RhPt2Bi4 (C2/m) by r²SCAN → V/N 24.2 Å³/atom
monoclinic CSe2Te3Y6 (C2/m) by r2SCAN+rVV10 → V/N 25.0 Å³/atom
monoclinic intermetallic SrMnAl11 (C2/m) by r²SCAN → V/N 17.5 Å³/atom
orthorhombic barium platinum antimonide Ba2PtSb3 (Fmmm) by r2SCAN+rVV10 → V/N 32.6 Å³/atom
cubic intermetallic TiWFe4 (F-43m) by r²SCAN → V/N 12.9 Å³/atom
orthorhombic barium europium magnesium antimonide BaEuMgSb2 (Cmc2_1) by r2SCAN+rVV10 → V/N 34.0 Å³/atom
monoclinic C4S6 (P2_1/c) by r2SCAN+rVV10 → V/N 19.0 Å³/atom [measured: volume 19.03 Å³/atom (293 K, diffraction)]
CsTeS2 (P2/c) by r2SCAN+rVV10 → V/N 36.6 Å³/atom